DFT results

Measurements on YSeF (Pnma) find a volume of 21.28 Å³/atom (diffraction). At the the learned potential PET-MAD, at its own relaxed structure and not DFT's level, YSeF (#62) shows a volume V after geometry optimisation with a machine-learned force field of 21.54 Å³ per atom, a MLFF-predicted E_form after MLFF relaxation of -3.237 eV/atom and an energy relative to competing phases from a machine-learning potential at its own optimized geometries of -6 meV atom⁻¹. Measurements on Au2Ga (Cmc21) find a volume of 16.81 Å³/atom (diffraction). At the the learned potential PET-MAD, at its own relaxed structure and not DFT's level, Au2Ga (#189) shows a volume V after geometry optimisation with a machine-learned force field of 17.20 Å³ per atom, a MLFF-predicted E_form after MLFF relaxation of -0.086 eV/atom and an energy relative to competing phases from a machine-learning potential at its own optimized geometries of 64 meV atom⁻¹.